DFT results

| Formula | Symmetry | System | Method | Result | expt. |
|---|---|---|---|---|---|
| spinel CoCr2O4 | Fd-3m | - | r2SCAN+U | bulk modulus K 198 GPa | bulk modulus = 209 GPa (powder, synchrotron XRD in diamond anvil cell) |
| LaMg<sub>2</sub>Bi<sub>2</sub> | P-3m1 | - | r2SCAN | bulk resistivity times mean free path, ρ<sub>0λ</sub> 24.8 10⁻¹⁶ Ω m²; minimum ρλ over the transport axes 17.4 10⁻¹⁶ Ω m²; resistivity times electron mean free path along the axis where the product is largest 161.5 10⁻¹⁶ Ω m²; degree of current spin polarization (negative when minority-spin dominated) 0.00 % | - |
| Cd3Te2S | P3m1 | (01-13) surface | r2SCAN | surface energy 0.3 J m-2 | - |
| Ti<sub>3</sub>W | P2<sub>1</sub>/m | - | r2SCAN | degree of current spin polarization (negative when minority-spin dominated) 0.00 %; lowest plasma frequency ω<sub>p</sub> along any direction 2.93 eV; largest principal plasma frequency 5.03 eV; bulk resistivity times mean free path, ρ<sub>0λ</sub> 9.1 10⁻¹⁶ Ω m²; minimum ρλ over the transport axes 5.5 10⁻¹⁶ Ω m²; resistivity times electron mean free path along the axis where the product is largest 15.5 10⁻¹⁶ Ω m² | - |